First-principles data

Task: estimate the PET-OMat-S (machine-learned potential) result for Ba2AuSb in P4/mmm.
Answer: softest optical mode frequency at q = 0 (negative if unstable) 12.52 cm⁻¹

Q: What does HSE06 give for Cr₂In in I4/mmm?
A: The softest optical mode frequency at q = 0 (negative if unstable) is 166.2 cm⁻¹.

Q: What does r²SCAN+D4 give for Cs2K3NaH4Br2 in Amm2 (remark: without LO-TO splitting)?
A: The top zone-centre optical mode is 917 cm⁻¹.

Q: What does HSE06 give for Sr₂Al₃Sn in R3̄m?
A: The theoretical energy gap is 0.00 eV.

Q: What does HSE06 give for delafossite PdCoO₂ (at 2.5 gigapascals)?
A: The theoretical energy gap is 0.00 eV.
In the lab, PdCoO2 (R-3m) at ambient pressure shows a band gap of 0 eV (a metal, no gap).

Task: estimate the DD-r²SCANH result for scheelite scandium vanadate (-1.5% equibiaxial strain in (001)).
Answer: theoretical E_g^dir 4.434 eV
In the lab, unstrained ScVO4 (I41/amd) shows an optical gap of 3.49 eV (77 K, lowest band of the luminescence excitation spectrum).

Q: What does PBEsol give for ZrTaGe₂Si₂ in C2/m?
A: The crystal density is 8.110 g/cm³, the mean nearest-neighbour distance is 2.733 angstrom, the a-axis length is 9.163 angstrom, the unit cell dimension b is 3.351 angstrom, the c lattice constant is 6.781 angstrom and the conventional unit cell angle β is 111.3 °.

Q: What does PBEsol give for YScTe in P4/nmm?
A: The E_f is -0.97 eV atom⁻¹.

Q: What does PBEsol give for B19 MoRh (uniaxially strained by -1.2% along [010]) (remark: without LO-TO splitting)?
A: The top zone-centre optical mode is 224 cm⁻¹.

Task: estimate the PBEsol result for InAlAsP in P222₁.
Answer: E_f -0.34 eV atom⁻¹

Task: estimate the r²SCAN result for In₂Al₂PSb₃ in P4̄m2.
Answer: theoretical E_g^dir 0.816 eV

Task: estimate the mBJ result for BaPb₃O₄ in I4mm.
Answer: average electron effective mass 1.68 m_0

Task: estimate the r²SCAN result for CsLi₂Cl₂I in P2₁/m.
Answer: a-axis length 7.652 angstrom, unit cell dimension b 6.045 angstrom, c lattice constant 8.586 angstrom, crystal density 3.006 g/cm³, mean nearest-neighbour distance 2.568 angstrom and conventional unit cell angle β 106.6 °

Task: estimate the vdW-DF3-opt2 result for WAlO4 in C2/m (+3% shear strain between [100] and [010]).
Answer: theoretical energy gap 1.13 eV

Q: What does r²SCAN give for Y₂CoNiB₂N₂ in P4̄m2?
A: The phonon-limited basal-plane resistivity at 300 K is 29.76 μΩ cm, the phonon-induced electrical resistivity in the c direction at 300 K is 24.58 μΩ cm, the e-ph coupling constant is 0.562 and the mean free path of electrons at 300 K is 6.339 nm.

Q: What does r²SCAN give for Sc₂Au₃Ag in P4mm?
A: The E_f is -0.76 eV atom⁻¹.

Q: What does MACE-MPA-0 (machine-learned potential) give for Cd₃Zn₂Se₄Te in Cm?
A: The average volume per atom is 28.6 A^3/atom.

Task: estimate the PBEsol result for Rb3K3OS2 in Fmm2.
Answer: E_f -0.97 eV atom⁻¹

Task: estimate the CAM-B3LYP result for chalcopyrite CuBSe₂ in I4̄2d (uniaxially strained by -4.5% along [001]).
Answer: theoretical energy gap 5.00 eV

Task: estimate the PBEsol result for BAl4AsSb4 in R3m.
Answer: softest optical mode frequency at q = 0 (negative if unstable) 35.82 cm⁻¹

Task: estimate the LDA result for Cs4Au2BiSb in Amm2.
Answer: average volume per atom 37.8 A^3/atom

Task: estimate the HSE06 result for SrNi₂F₆ in P3̄1m (remark: doubtful).
Answer: average electron effective mass 6.50 m_0

Q: What does r²SCAN give for K₃Ag₃P₂ in R3̄m?
A: The mean high-frequency relative permittivity is 6.819 and the n_avg (long-wavelength limit, mean over directions) is 2.611.

Task: estimate the SevenNet-0+D3(BJ) (machine-learned potential) result for In₂Bi₂Se₅ in P3̄m1 (-3% equibiaxial strain in (0001)).
Answer: elastic strain energy 8.231 meV/atom and mean in-plane stress (negative in compression) -1.616 GPa